GGA-PBEsol run on zabuyelite (Li2CO3) [C2/c] (remark: without LO-TO splitting) finished: top optical phonon = 1475 cm-1; vs experiment: highest zone-centre phonon = 1468 cm⁻¹ (powder, ATR infrared spectroscopy)
GGA-PBEsol run on Nb3CN2 [Ima2] finished: elastic Debye temperature = 673.8 K
HSE06 hybrid DFT run on Ti2Ga [Immm] finished: calculated band gap = 0.00 eV
SOGGA11-X run on CdI2-type HfS2, uniaxial strain ε = -1.5% along [11-20] finished: calculated band gap = 3.39 eV; vs experiment: unstrained HfS2 (1T, CdI2-type, P-3m1): band gap = 1.99 eV (300 K, optical absorption)
N12 run on Ca3Se2Te [P-3m1] finished: lowest optical phonon at the zone centre (negative if imaginary) = 78.24 cm⁻¹, mean electronic relative permittivity = 6.292, long-wavelength refractive index (mean over directions) = 2.508, birefringence (extraordinary less ordinary index) = -0.020
SCAN run on SrAu3Ga2 [P6/mmm] finished: volume = 20.0 Å³/atom
PET-OMAD-S (machine-learned potential) run on WPd2 [Immm] finished: bulk modulus = 249 GPa
GGA-PBEsol run on BiScS3 [P2_1/m] (remark: doubtful) finished: mean electron mass = 1.21 m_e